DFT results

We ran r2SCAN+rVV10 on Ag3SbTe4 in C2/m and found that its average volume per atom is 26.2 Å^3/atom.
When NaGaSe2 in I-42d, tetragonal is calculated with r²SCAN, the ε∞ (r2SCAN) is 4.98.
We ran r²SCAN on LiBaP in P6_3/mmc, hexagonal and found that its average volume per atom is 25.7 Å^3/atom.
When CaEr2S4 in Pnma is calculated with r²SCAN, the ρ is 5.17 g/cc and the decomposition energy (negative if stable) is -8 meV per atom. As measured, it has a density of 5.18 g/cm³ (orthorhombic).
We ran HSE on SrSmInSeS3 in Pnma (remark: 4f levels left out) and found that its theoretical direct gap Eg^dir is 3.22 eV and its theoretical energy gap including spin-orbit interaction is 3.02 eV.
When Li6Pb2O7 in P-1, triclinic is calculated with r²SCAN, the net magnetic moment μ is 0.00 μB/atom.
When NaSrHO in P4/nmm, tetragonal is calculated with r²SCAN, the E_f is -1.60 eV/atom.
When GaNb3O6 in P6_322, hexagonal is calculated with r²SCAN, the average volume per atom is 11.4 Å^3/atom.
We ran r²SCAN on K2Zr6O4N5 in C2/m and found that its E_f is -2.27 eV/atom.
When La2Si3O9 in P63/m is calculated with r²SCAN, the ρ is 4.15 g/cc, the decomposition energy (negative if stable) is 43 meV per atom and the atomisation energy per atom is 6.73 eV/atom.
When Fe2MnSi in Fm-3m is calculated with OFR2, the average volume per atom is 10.6 Å^3/atom. Experiment gives Fe2MnSi (Fm-3m) a volume of 10.92 Å³/atom (diffraction).
We ran r²SCAN on the (0001) face of BiRhTeO6 in P-31c, trigonal (remark: may be polar) and found that its γ_surf is 1.47 J m-2.
We ran r2SCAN+rVV10 on PtTlPb in F-43m and found that its E_f is -0.17 eV/atom.
We ran r²SCAN on ScAl3N4 in Pmn2_1, orthorhombic and found that its ρ is 3.35 g/cc, its decomposition energy (negative if stable) is 112 meV per atom and its atomisation energy per atom is 5.90 eV/atom.
When MoGeSi in P4/nmm, tetragonal is calculated with r²SCAN, the average volume per atom is 15.2 Å^3/atom.
When the (100) surface of Ti4CuAu3 in Pmm2 is calculated with r²SCAN, the γ_surf is 1.74 J m-2.
We ran r²SCAN on the (10-1) face of SrRu2O4 in P2_1/m, monoclinic and found that its E_vac − EF is 3.81 eV.
When the (001) face of InSnF7 in P2_1, monoclinic is calculated with r2SCAN+rVV10, the γ_surf is 0.29 J m-2.
When interstitial H in Lu16Pt7Ge8 in Pm is calculated with r²SCAN, the Eb of one added H atom is 1.02 eV, the volume occupied by a single inserted H atom is 0.3 Å³ and the M_tot(host cell + one H atom) − M_tot(host cell) is -0.85 μB.
When Li2ZnSe2 in Pmn2_1, orthorhombic is calculated with HSE, the theoretical direct gap Eg^dir is 3.20 eV and the theoretical energy gap including spin-orbit interaction is 3.09 eV.
We ran GGA-PBEsol on interstitial O in Ba4La2Cu5TaO14 in P4/mbm and found that its Eb of one added O atom is 1.00 eV, its volume occupied by a single inserted O atom is -3.1 Å³, its M_tot(host cell + one O atom) − M_tot(host cell) is -0.59 μB and its magnitude of the volume change on inserting one O atom is 3.1 Å³.
When the (311) surface of Ba2CdSeO6 in Fm-3m is calculated with r²SCAN, the γ_surf is 0.83 J m-2.
We ran r2SCAN+rVV10 on the (210) face of RbSiF5 in P2_12_12_1, orthorhombic and found that its ionization potential (IP) is 8.60 eV.
We ran r²SCAN on HfTi3Si4 in Pm and found that its ρ is 5.88 g/cc, its decomposition energy (negative if stable) is 16 meV per atom, its atomisation energy per atom is 5.69 eV/atom and its DOS(EF) is 0.24 per eV per atom.